DFT results

With r2SCAN, we obtain for a MgRuSb(110) slab in F-43m, #216 a work function of 4.02 eV.
Calculations on NiAs-type BaO in P63/mmc with r2SCAN+rVV10 for the defects, against the other code's G0W0 band edges yield a p-type doping limit above G0W0's valence-band top of 0.30 eV and a n-type doping limit below G0W0's conduction-band bottom of -0.52 eV.
Calculations on the (101) surface of CdNiHf2O7 in Cmcm with HSE06, as a correction to r2SCAN (remark: a learned potential puts a cut that couldn't be used 0.13 J/m² lower) yield an ionisation energy by HSE06 of 7.90 eV and an electron affinity by HSE06 of 6.00 eV.
Calculations on Ba₈Sr₇Pb(O₂)₁₆ in P1, #1 with DD-r2SCANH with spin-orbit coupling yield a calculated band gap of 5.52 eV.
With r2SCAN+D4, we obtain for CuScI₄ in C2/m, #12 a density of 4.99 g/cm³ and an energy above competing phases of 35 meV/atom.
Calculations on Cd₃BeTe₄ in I-42m, #121 with r2SCAN+rVV10 yield a volume of 31.1 Å³/atom.
With r2SCAN, we obtain for a La₆Pd₁₆In₇(311) slab in Fm-3m, #225 a surface energy of 1.14 J/m2.
Calculations on AsSeF in Pmn2₁, #31 with r2SCAN+rVV10 yield a density of 4.14 g/cm³, an energy above competing phases of 32 meV/atom and a cohesive energy of 3.28 eV/atom.
Calculations on Co₃Ni₄Ga₅ in P-3m1, #164 with r2SCAN yield a density of 8.91 g/cm³, an energy above competing phases of 52 meV/atom, a cohesive energy of 4.18 eV/atom and a states at Fermi level of 0.47 per eV per atom.
With PBEsol ΔSCF, scaled to measurement, we obtain for K2NiF4-type Ca2SiO4 in I4/mmm an estimated energy of Ce³⁺'s lowest 4f-5d absorption of 3.45 eV.
With r2SCANh, we obtain for B20 RuGe a calculated band gap of 0.60 eV. When it is measured, the band gap is 0.15 eV (B20 cubic, ceramic, electrical resistivity).
Calculations on TiNb₃Re₂B₄ in Amm2, #38 with LDA yield a volume of 11.4 Å³/atom.
Calculations on a Hf₂PbN(0001) slab in P6₃/mmc, #194 with r2SCAN yield a work function of 4.61 eV.
With the study of adsorption in HSE06 (starting from r2SCAN's structures), we obtain for a Ti₄Ta₃Hg₂B₁₂(0001) slab in P-3m1, #164 an adsorption energy of O by HSE06 of 2.53 eV.
Calculations on Hf2Tl2C in P63/mmc with r2SCAN yield a shear modulus of 62 GPa and a Young's modulus of 155 GPa.
With r2SCAN+rVV10, we obtain for Rb₄CdW₂O₆F₆ in R-3m, #166 a hole self-trapping energy of 0.89 eV and a depth of the self-trapped hole's level of 2.39 eV.
With r2SCAN+U, we obtain for Ba₂NiPtO₆ in Pmn2₁, #31 a density of 7.19 g/cm³ and an energy above competing phases of 8 meV/atom.
Calculations on GeS₂ in I-4, #82 with r2SCAN+rVV10 yield a bulk modulus of 12 GPa. Experiment gives GeS2 (amorphous) a bulk modulus of 13.5 GPa.
With band alignment in G0W0 (on r2SCAN's bands), we obtain for a La₂Te₂O₇(100) slab in Fd-3m, #227 (remark: a learned potential puts a cut that couldn't be used 0.17 J/m² lower; the crystal distorts in a learned potential) an ionisation energy by G0W0 of 4.14 eV and an electron affinity by G0W0 at the most stable face of 1.49 eV.
Calculations on rutile MgF₂ in P4₂/mnm, #136 with r2SCAN+rVV10 yield a bulk modulus of 108 GPa. In experiments on MgF2 (P42/mnm), the bulk modulus is 100.93 GPa (rutile, polycrystal, 298 K, adiabatic, ultrasonic pulse).
With r2SCAN, we obtain for K₃V(O₂)₄ in I-42m, #121 a bulk modulus of 40 GPa.
With r2SCAN, we obtain for a ScTi₂N₂(001) slab in Immm, #71 a work function of 2.52 eV.
Calculations on Ti₃N₂ in Immm, #71 with r2SCAN yield a volume of 11.3 Å³/atom.
Calculations on Cu11ZnGa4 in Cmm2 with r2SCAN yield a density of 8.81 g/cm³, an energy above competing phases of 10 meV/atom, a cohesive energy of 3.58 eV/atom and a states at Fermi level of 0.30 per eV per atom.